CdHgTe2 (P3m1), at 1 GPa by GGA-PBEsol -> calculated VBM–CBM gap 0.0 eV
LiNbO3 (C2/m), +1.6% uniaxial strain along [100] by HSE06@PBE -> calculated VBM–CBM gap 5.7 eV; vs measured: unstrained LiNbO3 (R3c): band gap = 4.0 eV (approximate value)
trigonal MoSSe (P-3m1) by optB88-vdW -> calculated VBM–CBM gap 0.6 eV; vs measured: MoSSe (P3m1): band gap = 1.96 eV (film, 1 layer, 13 K, scanning tunnelling spectroscopy)
rhombohedral Na2HCl (R-3m) by HSE06@PBE -> calculated VBM–CBM gap 5.0 eV
tetragonal BaCaHfZrO6 (I-4), ε_biax = -1% in the (100) plane by r²SCAN -> calculated VBM–CBM gap 4.4 eV
Mg2Zn2S3Se (Pm) by GGA-PBE -> calculated VBM–CBM gap 2.0 eV
monoclinic InGa3Al2N6 (Cm) by HSE06@PBE -> calculated VBM–CBM gap 3.0 eV
hcp rhenium (P6_3/mmc) by GGA-PBEsol -> calculated VBM–CBM gap 0.0 eV; vs measured: band gap = 0 eV (a metal, no gap)
hexagonal AgCuN (P-6m2) by PW91 -> calculated VBM–CBM gap 0.0 eV
GaAl2N3 (Cmc21), on the lattice of InAl2N3 by B3LYP -> calculated VBM–CBM gap 4.2 eV; vs measured: GaAl2N3 (alloy, P63mc): band gap = 4.87 eV (film, optical transmittance and reflectance)
alpha-silicon nitride by HSE06@PBE -> calculated VBM–CBM gap 6.1 eV; vs measured: optical gap = 5.6 eV (powder, diffuse reflectance edge)
MgZn2O3 (Cmc21), +0.8% uniaxial strain along [010] by GGA-PBE -> calculated VBM–CBM gap 1.3 eV; vs measured: MgZn2O3 (alloy, P63mc): band gap = 3.99 eV (film, optical transmission)
tetragonal BZO (P4mm), 8 GPa by DFT-LDA -> calculated VBM–CBM gap 3.2 eV; vs measured: BaZrO3 (Pm-3m) at ambient pressure: band gap = 5.1 eV (powder, UV-vis diffuse reflectance)
tetragonal TiSn3O6 (P4/mmm) by DFT-LDA -> calculated VBM–CBM gap 1.3 eV
orthorhombic Al4P3As (Amm2) by HSE -> calculated VBM–CBM gap 2.1 eV
orthorhombic Sn2PbSi (Pmm2), +2.25% [010] uniaxial strain by GGA-PBEsol -> calculated VBM–CBM gap 0.0 eV